First-principles data

When cubic CaFeH3 (Pm-3m) is calculated with DFT-LDA, the atomic volume is 8 A^3/atom.
We ran DFT (r2SCAN) on Fe3ZnC (Pm-3m) (remark: doubtful: it includes the strain energy of another functional's geometry) and found that its formation energy from the elements is 0.2 eV/atom.
When P-copper tungsten sulfide (under biaxial strain of +1.5% in the (001) plane) is calculated with PBE0, the calculated band gap is 2.9 eV. Experiment gives unstrained Cu2WS4 (I-42m) a band gap of 2.1 eV (powder, diffuse reflectance).
We ran PBE0@PBE on orthorhombic GaAlIn2N4 (Pmm2) and found that its calculated smallest valence-to-conduction band gap at the same k-point is 2.333 eV.
We ran DFT (PBEsol) on trigonal NiZn5O6 (P3m1) (under biaxial strain of +2% in the (0001) plane) and found that its magnetic moment is 0.2 μB per atom.
When Na2ZnVO4 (P-6m2) is calculated with DFT (r2SCAN), the electronic density of states near the Fermi level (within about 0.2 eV) is 0.144 states/eV per atom.
When monoclinic Zn2GaAl3O8 (Cm) (under uniaxial strain of -3% in the [001] direction) is calculated with DFT (PBE), the calculated smallest valence-to-conduction band gap at the same k-point is 2.165 eV.
When bct tin (I4/mmm) (ε = -3.6% along [100], all other strain components zero) is calculated with DFT (PBEsol) (remark: doubtful), the strain energy Es is 7.935 meV/atom.
When hexagonal InScO3 (P63/mmc) is calculated with DFT (PBEsol), the lowest q = 0 optical phonon frequency ν_opt (minus sign if imaginary) is 67.47 cm^-1.
When trigonal SnGe4Si (P3m1) (-2.25% biaxial strain parallel to (11-20), zero out-of-plane strain) is calculated with GFN1-xTB (tight binding) (remark: without LO-TO splitting), the maximum zone-center phonon frequency (no LO-TO splitting) is 377 cm^-1.
We ran DFT-LDA on a free-standing 2D crystal of In2TeSe (in-plane εxx = εyy = +1%) and found that its ionization energy is 5.4 eV.
We ran SevenNet-l3i5 (machine-learned potential) on Ca3ZnO4 (P4/mmm) and found that its shear modulus (VRH average) is 67.70 GPa, its VRH Young's modulus is 168.3 GPa, its elastic modulus C11 is 195.1 GPa, its elastic modulus C12 is 60.71 GPa, its elastic modulus C13 is 66.09 GPa and its elastic modulus C33 is 207.8 GPa.